Benchmark for PtS2 (P-3m1)

### Volume
| source | value | notes |
|---|---|---|
| vdW-DF-cx | 17.51 Å³/atom | calculated |
| HSE06+D3 | 17.05 Å³/atom | calculated |
| PET-OMAD-S+D3(BJ) (machine-learned potential) | 16.09 Å³/atom | calculated |
| rev-vdW-DF2 | 18.56 Å³/atom | calculated |
| optB86b-vdW | 18.21 Å³/atom | calculated |
| PBE+D3(BJ) | 17.26 Å³/atom | calculated |
| DFT-LDA | 16.5 Å³/atom | calculated |
| CHGNet 0.3.0+D3(BJ) (machine-learned potential) | 17.29 Å³/atom | calculated |
| SevenNet-0+D3(BJ) (machine-learned potential) | 17.43 Å³/atom | calculated |
| GFN1-xTB (tight binding) | 16.14 Å³/atom | calculated |
| rVV10 | 19.12 Å³/atom | calculated |
| optB88-vdW | 18.8 Å³/atom | calculated |
| PET-OMat-S+D3(BJ) (machine-learned potential) | 17.25 Å³/atom | calculated |
| measured | 18.26 Å³/atom | diffraction |

### Formation energy
| source | value | notes |
|---|---|---|
| PET-OMat-S+D3(BJ) (machine-learned potential) | -0.49 eV/atom | calculated |
| rev-vdW-DF2 | -0.527 eV/atom | calculated |
| DFT-LDA | -0.555 eV/atom | calculated |
| SevenNet-0+D3(BJ) (machine-learned potential) | -0.461 eV/atom | calculated |
| HSE06+D3 | -0.425 eV/atom | calculated |
| PBE+D3(BJ) | -0.464 eV/atom | calculated |
| vdW-DF-cx | -0.415 eV/atom | calculated |
| measured | -108.8 kJ/mol, or -0.3759 eV/atom | formation enthalpy |
| measured | -26.7 kcal/mol, or -0.386 eV/atom | formation enthalpy, CdI2 type, 298 K |
| measured | -26.64 kcal/mol, or -0.3851 eV/atom | formation enthalpy, 298 K |

### Lattice constant c
| source | value | notes |
|---|---|---|
| PBE+D3(BJ) | 4.664 Å | calculated |
| measured | 5.03 Å | CdI2 type (C6) |
| measured | 5.02 Å | CdI2 type (C6) |
| measured | 5.039 Å | diffraction |